According to MACE-MPA-0 (machine-learned potential), CoReAs2 (P63/mmc) has a Voigt–Reuss–Hill shear modulus of 43.26 GPa, a VRH-averaged elastic modulus E of 121.0 GPa, an elastic stiffness constant C$_{11}$ of 205.9 GPa, an elastic stiffness constant C$_{12}$ of 178.8 GPa, an elastic stiffness constant C$_{13}$ of 184.8 GPa and an elastic stiffness constant C$_{33}$ of 331.1 GPa.
At the PET-OMat-S (machine-learned potential) level, cubic Br$_{3}$CoCs (Pm$\bar{3}$m) (remark: not the ground state) shows an average volume per atom of 30.1 Å³ per atom.
According to r2SCAN+D4, tetragonal AgAl$_{2}$CuSe$_{4}$ (I$\bar{4}$2m) has a computed VBM–CBM gap of 1.14 eV.
At the HSE06@PBE level, tetragonal tantalum pentoxide (Ta$_{2}$O$_{5}$) (I4/mmm) shows a computed smallest valence-to-conduction band gap at the same k-point of 3.460 eV. As measured, Ta2O5 (Amm2) has a band gap of 4.0 eV (powder, diffuse reflectance).